{"compound": "Ti", "space_group": "P6/mmm", "method": "PW91", "single-crystal elastic constant C13 [GPa]": 56.26, "single-crystal elastic constant C33 [GPa]": 256.9, "single-crystal elastic constant C44 [GPa]": 53.88, "ν_VRH": 0.276, "polycrystalline P-wave velocity [km/s]": 6.598, "speed of sound (shear waves, polycrystal) [km/s]": 3.672, "measured": "C13 = 60.8 GPa (300 K, measured polycrystal stiffness), C33 = 228.4 GPa (300 K, measured polycrystal stiffness), C44 = 70.5 GPa (300 K, measured polycrystal stiffness); Ti (P63/mmc): Poisson's ratio = 0.31 (polycrystal, 298 K, typical value, isotropic), longitudinal speed of sound = 6000 m/s (mean value), transverse speed of sound = 3.12 km/s (commercially pure)"}
{"compound": "ScAlP₂", "space_group": "P3m1", "method": "PBE", "single-crystal elastic constant C13 [GPa]": 54.98, "single-crystal elastic constant C33 [GPa]": 104.9, "single-crystal elastic constant C44 [GPa]": 10.81, "ν_VRH": 0.383, "polycrystalline P-wave velocity [km/s]": 6.260, "speed of sound (shear waves, polycrystal) [km/s]": 2.723}
{"compound": "Ta₂Si (ditantalum silicide)", "space_group": "Fm3̄m", "method": "rev-vdW-DF2", "single-crystal elastic constant C13 [GPa]": 158.6, "single-crystal elastic constant C33 [GPa]": 195.3, "single-crystal elastic constant C44 [GPa]": 38.27}
{"compound": "Al₅P₄As", "space_group": "I4̄", "method": "PBEsol", "single-crystal elastic constant C13 [GPa]": 63.90, "single-crystal elastic constant C33 [GPa]": 123.8, "single-crystal elastic constant C44 [GPa]": 57.93}
{"compound": "Sn₂S₃Se", "space_group": "P3m1", "method": "PBE+D3(BJ)", "single-crystal elastic constant C13 [GPa]": 14.38, "single-crystal elastic constant C33 [GPa]": 29.88, "single-crystal elastic constant C44 [GPa]": 11.01, "ν_VRH": 0.239}
{"compound": "SnSiC₂", "space_group": "R3m", "method": "PBEsol", "single-crystal elastic constant C13 [GPa]": 65.35, "single-crystal elastic constant C33 [GPa]": 401.6, "single-crystal elastic constant C44 [GPa]": 99.54}
{"compound": "TaNbP₂", "space_group": "P6̄m2", "method": "PBE", "single-crystal elastic constant C13 [GPa]": 146.3, "single-crystal elastic constant C33 [GPa]": 408.9, "single-crystal elastic constant C44 [GPa]": 190.8}
{"compound": "YScAlN₃", "space_group": "P3m1", "method": "r2SCAN", "single-crystal elastic constant C13 [GPa]": 92.90, "single-crystal elastic constant C33 [GPa]": 449.2, "single-crystal elastic constant C44 [GPa]": 125.8, "ν_VRH": 0.254, "polycrystalline P-wave velocity [km/s]": 8.613, "speed of sound (shear waves, polycrystal) [km/s]": 4.944}
{"compound": "hcp gold", "method": "PBE", "single-crystal elastic constant C13 [GPa]": 113.7, "single-crystal elastic constant C33 [GPa]": 191.3, "single-crystal elastic constant C44 [GPa]": 20.16, "ν_VRH": 0.416, "polycrystalline P-wave velocity [km/s]": 3.129, "speed of sound (shear waves, polycrystal) [km/s]": 1.188, "measured": "Au (Fm-3m): Poisson's ratio = 0.42, longitudinal speed of sound = 3.2 km/s, transverse speed of sound = 1200 m/s (293 K, hard drawn)"}
{"compound": "2H-WS2", "space_group": "P63/mmc", "method": "optB86b-vdW", "single-crystal elastic constant C13 [GPa]": 10.73, "single-crystal elastic constant C33 [GPa]": 50.23, "single-crystal elastic constant C44 [GPa]": 16.82, "ν_VRH": 0.208}
{"compound": "WRu2", "space_group": "P-3m1", "method": "PBE", "single-crystal elastic constant C13 [GPa]": 150.3, "single-crystal elastic constant C33 [GPa]": 504.1, "single-crystal elastic constant C44 [GPa]": 57.43, "ν_VRH": 0.370, "polycrystalline P-wave velocity [km/s]": 5.268, "speed of sound (shear waves, polycrystal) [km/s]": 2.394}
{"compound": "Al₃As₂Sb", "space_group": "P3m1", "method": "PBE", "single-crystal elastic constant C13 [GPa]": 30.07, "single-crystal elastic constant C33 [GPa]": 121.7, "single-crystal elastic constant C44 [GPa]": 30.85, "ν_VRH": 0.254, "Vickers hardness predicted by an empirical model [GPa]": 5.287, "polycrystalline P-wave velocity [km/s]": 5.288}
{"compound": "wurtzite GaAs", "space_group": "P63mc", "method": "r2SCAN", "single-crystal elastic constant C13 [GPa]": 27.04, "single-crystal elastic constant C33 [GPa]": 173.8, "single-crystal elastic constant C44 [GPa]": 37.32, "ν_VRH": 0.235, "Vickers hardness predicted by an empirical model [GPa]": 7.056, "polycrystalline P-wave velocity [km/s]": 5.058, "measured": "GaAs (F-43m): Poisson's ratio = 0.24, nanoindentation hardness = 8.4 GPa, longitudinal speed of sound = 5.12 km/s"}
{"compound": "AgCd", "space_group": "P4/mmm", "method": "LDA", "single-crystal elastic constant C13 [GPa]": 111.7, "single-crystal elastic constant C33 [GPa]": 117.6, "single-crystal elastic constant C44 [GPa]": 61.51, "ν_VRH": 0.404, "polycrystalline P-wave velocity [km/s]": 3.684, "speed of sound (shear waves, polycrystal) [km/s]": 1.476}
{"compound": "InGaAlN₃", "space_group": "P3m1", "method": "PBEsol", "single-crystal elastic constant C13 [GPa]": 98.61, "single-crystal elastic constant C33 [GPa]": 337.8, "single-crystal elastic constant C44 [GPa]": 65.17, "ν_VRH": 0.293, "Vickers hardness predicted by an empirical model [GPa]": 12.24, "polycrystalline P-wave velocity [km/s]": 6.989}
{"compound": "TaNbC2", "space_group": "P4/mmm", "method": "PBE", "single-crystal elastic constant C13 [GPa]": 145.6, "single-crystal elastic constant C33 [GPa]": 657.3, "single-crystal elastic constant C44 [GPa]": 165.7, "ν_VRH": 0.238, "polycrystalline P-wave velocity [km/s]": 7.256, "speed of sound (shear waves, polycrystal) [km/s]": 4.253}
{"compound": "hcp palladium", "method": "PBEsol", "single-crystal elastic constant C13 [GPa]": 145.6, "single-crystal elastic constant C33 [GPa]": 300.9, "single-crystal elastic constant C44 [GPa]": 32.52}
{"compound": "ZrTaSi₂", "space_group": "P4/mmm", "method": "PBEsol", "single-crystal elastic constant C13 [GPa]": 39.68, "single-crystal elastic constant C33 [GPa]": 361.5, "single-crystal elastic constant C44 [GPa]": 27.90, "ν_VRH": 0.320, "polycrystalline P-wave velocity [km/s]": 5.381, "speed of sound (shear waves, polycrystal) [km/s]": 2.769}
{"compound": "Cs₃BrI₂", "space_group": "I4/mmm", "method": "PBEsol", "single-crystal elastic constant C13 [GPa]": 2.83, "single-crystal elastic constant C33 [GPa]": 26.54, "single-crystal elastic constant C44 [GPa]": 2.37}
{"compound": "NaMgBi", "space_group": "P4/nmm", "method": "r2SCAN", "single-crystal elastic constant C13 [GPa]": 13.59, "single-crystal elastic constant C33 [GPa]": 48.28, "single-crystal elastic constant C44 [GPa]": 12.58, "ν_VRH": 0.252, "polycrystalline P-wave velocity [km/s]": 3.102, "speed of sound (shear waves, polycrystal) [km/s]": 1.786}
{"compound": "WMoS2Se2", "space_group": "P-6m2", "method": "GFN1-xTB (tight binding)", "remark": "doubtful: it relaxed to a cell whose proportions differ from the given one's by over 8%", "single-crystal elastic constant C13 [GPa]": 10.71, "single-crystal elastic constant C33 [GPa]": 90.41, "single-crystal elastic constant C44 [GPa]": 11.97}
{"compound": "SnSi4C5", "space_group": "P3m1", "method": "PBEsol", "single-crystal elastic constant C13 [GPa]": 61.78, "single-crystal elastic constant C33 [GPa]": 487.6, "single-crystal elastic constant C44 [GPa]": 123.3, "ν_VRH": 0.195, "Vickers hardness predicted by an empirical model [GPa]": 22.85, "polycrystalline P-wave velocity [km/s]": 9.708}
{"compound": "K₂Be₂AsP", "space_group": "P6̄m2", "method": "PBEsol", "single-crystal elastic constant C13 [GPa]": 9.20, "single-crystal elastic constant C33 [GPa]": 71.47, "single-crystal elastic constant C44 [GPa]": 20.85}
{"compound": "Zn₂SeTe", "space_group": "P3m1", "method": "PBEsol", "single-crystal elastic constant C13 [GPa]": 40.86, "single-crystal elastic constant C33 [GPa]": 111.6, "single-crystal elastic constant C44 [GPa]": 18.80, "ν_VRH": 0.338, "polycrystalline P-wave velocity [km/s]": 4.093, "speed of sound (shear waves, polycrystal) [km/s]": 2.025}